- MnWC2 (P63/mmc), on the lattice of MnWN2: HSE06 hybrid DFT (remark: doubtful) spin polarisation in the vicinity of the Fermi level 89.93 %
- La2Rh4FeAs3 (P-4m2, #115): DFT (PBEsol) (remark: doubtful) spin polarisation in the vicinity of the Fermi level -8.57 %, largest atomic spin magnetic moment 2.707 μB
- Co6AlGaSi4 (P6/mmm, #191): HSE06 hybrid DFT (remark: doubtful) spin polarisation in the vicinity of the Fermi level -0.94 %
- Mn2Fe5In (I4/mmm, #139), on the lattice of Mn2Fe5Al: DFT (PBEsol) (remark: doubtful) spin polarisation in the vicinity of the Fermi level 39.64 %
- YCu2O4 (I41/a, #88), +3% biaxial strain in the (001) plane, other dimensions held: DFT (PBEsol) spin polarisation in the vicinity of the Fermi level 22.26 %, largest atomic spin magnetic moment 0.229 μB, strain energy E_s 18.75 meV atom⁻¹, average of the two in-plane principal stresses (tension taken as positive) 9.180 GPa
- W2Ru7Co3 (Pm, #6): HSE06 hybrid DFT (remark: doubtful: the cells may be in different spin or electronic states, so their differences needn't come from the stated change) spin polarisation in the vicinity of the Fermi level -4.22 %, largest atomic spin magnetic moment 2.232 μB
- EuZnIn (Imm2, #44), -0.8% biaxial strain in the (001) plane: DFT (PBEsol) spin polarisation in the vicinity of the Fermi level 74.70 %, largest atomic spin magnetic moment 6.806 μB, strain energy E_s 0.857 meV atom⁻¹, average of the two in-plane principal stresses (tension taken as positive) -0.733 GPa
- DyAgCu3Au (R3m, #160): GAM spin polarisation in the vicinity of the Fermi level -70.42 %, largest atomic spin magnetic moment 4.496 μB
- MnFeNi4Ga2 (P4/mmm, #123), +1% uniaxial strain along [001]: AM05 spin polarisation in the vicinity of the Fermi level -53.56 %, largest atomic spin magnetic moment 3.281 μB
- Mn3Cr5Fe3Si5 (R3m, #160), -1.5% biaxial strain in the (0001) plane: r2SCAN+rVV10 (remark: doubtful) spin polarisation in the vicinity of the Fermi level 27.88 %, largest atomic spin magnetic moment 3.200 μB
- Mn3AlTe6 (Pm, #6), at 4.5 GPa: DFT (PBEsol) spin polarisation in the vicinity of the Fermi level -15.90 %, largest atomic spin magnetic moment 3.289 μB
- Ir4Fe (R-3m, #166): r2SCAN meta-GGA spin polarisation in the vicinity of the Fermi level -12.85 %
- Pd3Co2In2 (C2/m, #12), -3% biaxial strain in the (100) plane: DFT (PBEsol) spin polarisation in the vicinity of the Fermi level -48.42 %, largest atomic spin magnetic moment 1.466 μB, strain energy E_s 13.50 meV atom⁻¹, average of the two in-plane principal stresses (tension taken as positive) -5.318 GPa
- Ti4NbCo5 (P4/mmm, #123), at 4 GPa: DFT (PBEsol) spin polarisation in the vicinity of the Fermi level 11.33 %
- Ni3Fe (Pmmn), -3% biaxial strain in the (001) plane: DFT (PBEsol) spin polarisation in the vicinity of the Fermi level -56.50 %, largest atomic spin magnetic moment 2.658 μB, strain energy E_s 24.67 meV atom⁻¹, average of the two in-plane principal stresses (tension taken as positive) -13.40 GPa; vs experiment: unstrained Ni3Fe (phase not stated): ordered moment 2.91 μB (for Fe)
- MgCr2Cl6 (C2/m, #12): rVV10 spin polarisation in the vicinity of the Fermi level 100 %, largest atomic spin magnetic moment 3.532 μB
- SrMn7O12 (Im-3), -1% biaxial strain in the (001) plane: r2SCAN meta-GGA (remark: doubtful: two programs disagree under PBEsol) spin polarisation in the vicinity of the Fermi level 99.94 %
- AgNi2VS4 (P-42m, #111), +2% biaxial strain in the (001) plane: v2-sregTM spin polarisation in the vicinity of the Fermi level -81.26 %, largest atomic spin magnetic moment 0.644 μB
- FePt6Ni (P4/mmm, #123), +1% biaxial strain in the (001) plane: SCAN+rVV10 (remark: doubtful) spin polarisation in the vicinity of the Fermi level -14.62 %
- MnCo3 (P4/mmm, #123): DFT (PBEsol) spin polarisation in the vicinity of the Fermi level -28.11 %, largest atomic spin magnetic moment 2.631 μB; vs experiment: Co0.75Mn0.25 (alloy, Fm-3m): ordered moment 0.6 μB (for Co, average moment)
- ErTiSi (P4/nmm, #129), +2.4% biaxial strain in the (110) plane: WC spin polarisation in the vicinity of the Fermi level -84.70 %, largest atomic spin magnetic moment 2.506 μB; vs experiment: ErTiSi (P4/nmm): ordered moment 8.4 μB (for Er, give or take 0.5, at 2 K, by neutron diffraction, on a powder)
- CuAgIrBr6 (R3, #146), +2.4% biaxial strain in the (0001) plane: optPBE-vdW (remark: doubtful: the smearing may have much effect on the result) spin polarisation in the vicinity of the Fermi level -36.44 %, largest atomic spin magnetic moment 0.288 μB
- Hf4Fe3Rh (P4/mmm, #123): TASK (remark: doubtful) spin polarisation in the vicinity of the Fermi level -27.12 %
- KPrS2 (R-3m, #166), +1.6% biaxial strain in the (0001) plane, other dimensions held: vdW-DF2 spin polarisation in the vicinity of the Fermi level 100 %, largest atomic spin magnetic moment 1.914 μB
- Co3Sn2Sb (P4/mmm): DFT (PBEsol) spin polarisation in the vicinity of the Fermi level -44.65 %, largest atomic spin magnetic moment 0.622 μB
- CaLa2RhO6 (R-3, #148), -2.25% biaxial strain in the (0001) plane, other dimensions held: r2SCAN meta-GGA spin polarisation in the vicinity of the Fermi level -99.55 %, largest atomic spin magnetic moment 0.565 μB, average of the two in-plane principal stresses (tension taken as positive) -8.394 GPa
- Ba2IrNiO6 (Fm-3m, #225): DFT (PBEsol) spin polarisation in the vicinity of the Fermi level 51.56 %, C44 84.32 GPa
- HfVSe2Te2 (Cm): r2SCAN+rVV10 spin polarisation in the vicinity of the Fermi level 53.06 %, largest atomic spin magnetic moment 1.635 μB
- hexagonal Mn3Ge (P63/mmc, #194), +1.5% uniaxial strain along [0001]: r2SCAN meta-GGA (remark: doubtful) spin polarisation in the vicinity of the Fermi level -33.81 %
- GdCoPb5 (P4/mmm, #123), +2% biaxial strain in the (001) plane, other dimensions held: HISS (remark: doubtful) spin polarisation in the vicinity of the Fermi level 5.18 %
- Pd2Co3Pt2Ni (I-4m2), +1.5% biaxial strain in the (100) plane: r2SCAN+rVV10 spin polarisation in the vicinity of the Fermi level -64.81 %, largest atomic spin magnetic moment 2.236 μB
- UNi2P2 (I4/mmm), +1.5% uniaxial strain along [110]: DFT (PBEsol) spin polarisation in the vicinity of the Fermi level 42.58 %, largest atomic spin magnetic moment 1.407 μB, strain energy E_s 1.719 meV atom⁻¹, tension-positive uniaxial stress 2.828 GPa